Within DFT-PBE, orthorhombic PbAg2ZrTe4 [Cmm2, #35] is found to have a directionally averaged hole effective mass (harmonic mean) of 0.386 m0. orthorhombic Ga3AlB2N6 [Amm2, #38] (P = 0.5 GPa) was studied in vdW-DF-cx (remark: doubtful), where its directionally averaged hole effective mass (harmonic mean) equals 0.612 m0. Within BLYP, monoclinic ordered AlAs0.75Sb0.25 [Cm, #8] ((010) in-plane biaxial strain of +4.5%) is found to have a directionally averaged hole effective mass (harmonic mean) of 0.158 m0. Within DFT-PBEsol, tetragonal ScSbO4 [I41/amd, #141] is found to have a directionally averaged hole effective mass (harmonic mean) of 1.665 m0, a GH of 35.63 GPa, an E_VRH of 99.02 GPa, a C11 of 224.2 GPa and a C12 of 88.19 GPa. Ga3AlO6 [Cm] (+3.6% uniaxial strain along [100]) was studied in DFT-PBE (remark: doubtful), where its directionally averaged hole effective mass (harmonic mean) equals 3.527 m0. trigonal Al3As2Sb [P3m1, #156] was studied in DFT-PBEsol, where its directionally averaged hole effective mass (harmonic mean) equals 0.224 m0, its GH equals 34.81 GPa, its E_VRH equals 88.45 GPa, its C11 equals 116.4 GPa and its C12 equals 40.15 GPa. Sn2SiGe7C10 [C2] (+2.25% shear strain between [100] and [001]) was studied in GFN1-xTB (tight binding), where its directionally averaged hole effective mass (harmonic mean) equals 0.724 m0, its ΔE vs. the undeformed cell equals 2.678 meV atom⁻¹ and its shearing stress equals 3.070 GPa. β-ZnP2 [P21/c, #14] was studied in PBE+D3 (remark: doubtful), where its directionally averaged hole effective mass (harmonic mean) equals 0.394 m0. In the lab, it shows a hole mass of 4.27 m_e (along a, exciton reflectivity and transmission spectra). trigonal ordered Ga0.5Al0.5N [P3m1, #156] was studied in DFT (LDA), where its directionally averaged hole effective mass (harmonic mean) equals 0.628 m0. cubic SrF2 ((110) in-plane biaxial strain of +1.6%) was studied in PBE+D3(BJ) (remark: doubtful), where its directionally averaged hole effective mass (harmonic mean) equals 2.165 m0. orthorhombic ZnSiN2 [Pna21] (+0.5% uniaxial strain along [100]) was studied in optB88-vdW, where its directionally averaged hole effective mass (harmonic mean) equals 1.206 m0, its ΔE vs. the undeformed cell equals 0.236 meV atom⁻¹ and its tension-positive uniaxial stress equals 1.446 GPa. Within DFT-PBEsol, tetragonal KLaHf2O6 [P4/mmm, #123] (remark: doubtful) is found to have a directionally averaged hole effective mass (harmonic mean) of 1.549 m0. Within DFT-PBEsol, tetragonal Pb2HfTiO6 [P4/mmm, #123] (P = 6 GPa) is found to have a directionally averaged hole effective mass (harmonic mean) of 0.405 m0. Within DFT-PBEsol, orthorhombic GeO2 [C2221, #20] ((001) in-plane biaxial strain of -2%) (remark: doubtful) is found to have a directionally averaged hole effective mass (harmonic mean) of 4.517 m0. rhombohedral ScGa2AlO6 [R3, #146] ((0001) in-plane biaxial strain of -1.5%) was studied in DFT-PBE (remark: doubtful), where its directionally averaged hole effective mass (harmonic mean) equals 2.000 m0. Li2NbBiO6 [R-3] (+0.75% biaxial strain in the (0001) plane) was studied in DFT-PBE, where its directionally averaged hole effective mass (harmonic mean) equals 2.214 m0, its ΔE vs. the undeformed cell equals 0.636 meV atom⁻¹ and its average in-plane stress (tensile positive) equals 1.442 GPa.